First-principles data

[PET-MAD-S 1.6 (machine-learned potential)] AlIn2BN4 (No. 38): mean atomic volume = 11.4 Å^3/atom
[r2SCAN] A15 V3Sn (Pm-3n), -1.2% uniaxial strain along [111]: mean atomic volume = 15.0 Å^3/atom [measured: unstrained V3Sn (Pm-3n): volume = 15.39 Å³/atom (diffraction)]
[PBEsol] Co-Ni-In compound CoNiIn12 (No. 139), -0.75% biaxial strain in the (110) plane: mean atomic volume = 22.5 Å^3/atom
[SevenNet-l3i5 (machine-learned potential)] Y3ScS4 (yttrium scandium sulfide) (No. 221): mean atomic volume = 20.4 Å^3/atom
[rVV10] C7H5I2NO2 (P-1): mean atomic volume = 13.2 Å^3/atom
[N12] Zr-Ag-In compound ZrAgIn (No. 189): mean atomic volume = 20.1 Å^3/atom
[r2SCAN] NaBaAgHfS4 (I-4): mean atomic volume = 26.0 Å^3/atom
[SOGGA] C15 Rh2Pu: mean atomic volume = 16.7 Å^3/atom [measured: volume = 17.49 Å³/atom (diffraction)]
[r2SCAN] Mn2Hf3Si4 (manganese hafnium silicide) (No. 12): mean atomic volume = 15.1 Å^3/atom
[PET-MAD-S 1.6 (machine-learned potential)] Ru-Ni-Cu compound RuNiCu (No. 44), at 10 GPa: mean atomic volume = 11.4 Å^3/atom
[r2SCAN] Ga3NSb2 (No. 156): mean atomic volume = 22.9 Å^3/atom
[r2SCAN] Pb2SbTaO6 (No. 148), at 6 GPa: mean atomic volume = 14.0 Å^3/atom
[r2SCAN] Mg-Pd-Ga compound Mg3Pd4Ga2 (No. 164), -1.2% biaxial strain in the (0001) plane: mean atomic volume = 15.2 Å^3/atom
[MACE-MPA-0+D3(BJ) (machine-learned potential)] POCl3 (No. 31), at 3 GPa: mean atomic volume = 23.1 Å^3/atom
[PBEsol] Bi2O2S (bismuth oxysulphide) (No. 58): mean atomic volume = 17.4 Å^3/atom
[rVV10] C10H8N2 (No. 14), +3% uniaxial strain along [001]: mean atomic volume = 10.2 Å^3/atom [measured: unstrained C10H8N2 (P21/c): volume = 10.67 Å³/atom (100 K, diffraction)]